When trigonal Y₂Sc₃Ni₃ [P-3m1, no. 164] is calculated with r2SCAN, the mean atomic volume is 20.3 Å³/atom.

When orthorhombic GeNb₄Te₈ [Imm2, no. 44] is calculated with r2SCAN, the mean atomic volume is 27.6 Å³/atom.

We ran r2SCAN on Al4Si3 [P4/mmm] and found that its mean atomic volume is 16.4 Å³/atom.

We ran HSE06 on CuCo2O4 [I41/amd] and found that its mean atomic volume is 9.2 Å³/atom.

When tetragonal BeB₂O₄ [I4cm, no. 108] is calculated with r2SCAN, the mean atomic volume is 12.5 Å³/atom.

When Ba2Sr2BiSbTe [P212121] is calculated with r2SCAN+rVV10, the mean atomic volume is 38.7 Å³/atom.

We ran r2SCAN on rhombohedral MgAl₁₀O₁₆ [R3m, no. 160] and found that its mean atomic volume is 9.3 Å³/atom.

We ran r2SCAN+rVV10 on orthorhombic NbFeNiAs [Cmcm, no. 63] and found that its mean atomic volume is 14.0 Å³/atom.

When tetragonal LaTiO₃ (lanthanum titanium trioxide) [P4/mbm, no. 127] is calculated with r2SCAN+U, the mean atomic volume is 12.5 Å³/atom. Experimentally, LaTiO3 (Pm-3m) has a volume of 12.05 Å³/atom (diffraction).

We ran HSE06 on PbFe4O7 [P21/m] and found that its mean atomic volume is 13.0 Å³/atom.

We ran r2SCAN+rVV10 on triclinic BiAsS₃ [P1, no. 1] and found that its mean atomic volume is 24.6 Å³/atom.

When In9B [P-1] is calculated with r2SCAN, the mean atomic volume is 24.9 Å³/atom.

When monoclinic Cu₅Cr₂TiO₈ [C2/m, no. 12] is calculated with r2SCAN+U, the mean atomic volume is 11.3 Å³/atom.

When tetragonal Co₅Al₂Te₃ [P4/mmm, no. 123] is calculated with r2SCAN+rVV10, the mean atomic volume is 18.2 Å³/atom.

We ran r2SCAN on rhombohedral Ti₆N [R-3, no. 148] and found that its mean atomic volume is 15.4 Å³/atom.

When orthorhombic RbFe₂F₆ [Pnma, no. 62] is calculated with r2SCAN+U, the mean atomic volume is 14.7 Å³/atom. Experiment gives it a volume of 14.78 Å³/atom (296 K, diffraction).

When CoThCl6 [P-31c] is calculated with r2SCAN+U+rVV10, the mean atomic volume is 27.5 Å³/atom.

When trigonal Mn₂Rh₂S₅ [P3m1, no. 156] is calculated with r2SCAN+rVV10, the mean atomic volume is 17.5 Å³/atom.

When NbPSe [Immm] is calculated with r2SCAN+rVV10, the mean atomic volume is 17.4 Å³/atom. When it is measured, the volume is 17.15 Å³/atom (diffraction).

We ran r2SCAN+rVV10 on YRuGaSb3 [P4/nmm] and found that its mean atomic volume is 22.9 Å³/atom.

When orthorhombic MgInO₂ [Pnnm, no. 58] is calculated with r2SCAN, the mean atomic volume is 14.8 Å³/atom.

We ran HSE06 on monoclinic Y₈MnFe₄Sc₃O₂₄ [Cc, no. 9] and found that its mean atomic volume is 11.6 Å³/atom.

When rhombohedral TeSeO₆ [R-3, no. 148] is calculated with r2SCAN+rVV10, the mean atomic volume is 10.3 Å³/atom.

We ran r2SCAN on monoclinic LaRhB [C2/m, no. 12] and found that its mean atomic volume is 17.7 Å³/atom.

We ran r2SCAN on cubic Cu₆ZnO₈ [Fm-3m, no. 225] and found that its mean atomic volume is 12.2 Å³/atom.

We ran r2SCAN on tetragonal VSb₂O₄ [P4₂/mbc, no. 135] and found that its mean atomic volume is 14.7 Å³/atom.

When AuGe2O3(BO3) [Pnna] is calculated with r2SCAN, the mean atomic volume is 15.9 Å³/atom.

When rhombohedral Mo₈Ge [R-3, no. 148] (no spin) is calculated with r2SCAN, the mean atomic volume is 15.4 Å³/atom.

We ran r2SCAN+rVV10 on Lu2In3P5 [Pm] and found that its mean atomic volume is 23.6 Å³/atom.

We ran r2SCAN on Cu4Ti3O8 [P2/m] and found that its mean atomic volume is 11.9 Å³/atom.

We ran r2SCAN+rVV10 on HfWO5 [P21/c] (no spin) and found that its mean atomic volume is 12.0 Å³/atom.

When pyrite-type platinum diantimonide [Pa-3, no. 205] (no spin) is calculated with r2SCAN+rVV10, the mean atomic volume is 22.6 Å³/atom. Experiment gives PtSb2 (Pa-3) a volume of 22.28 Å³/atom (diffraction).